Fe3BN3 in P4mm; r2SCAN meta-GGA (remark: the magnetic order is undecided); max. atomic moment: 3.18 Bohr magnetons; magnetic polarization J: 0.57 T; magnitude of the spin polarization at the Fermi level: 3 %; energy of the lowest non-ferromagnetic order relative to the ferromagnetic state: -79 meV per magnetic atom
GdZnPO in R-3m; r²SCAN+rVV10; max. atomic moment: 6.85 Bohr magnetons; magnetic polarization J: 0.00 T; energy of the lowest non-ferromagnetic order relative to the ferromagnetic state: -5 meV per magnetic atom
Mn2CoGa in F-43m; r2SCAN meta-GGA; max. atomic moment: 3.48 Bohr magnetons; magnetic polarization J: 0.44 T; magnitude of the spin polarization at the Fermi level: 62 %; energy of the lowest non-ferromagnetic order relative to the ferromagnetic state: -110 meV per magnetic atom [measured: saturation moment per atom = 0.525 μB (5 K, magnetometry)]
Mn2Co in I4/mmm; r2SCAN meta-GGA; max. atomic moment: 3.40 Bohr magnetons; magnetic polarization J: 0.00 T; magnitude of the spin polarization at the Fermi level: 0.0 %; energy of the lowest non-ferromagnetic order relative to the ferromagnetic state: -183 meV per magnetic atom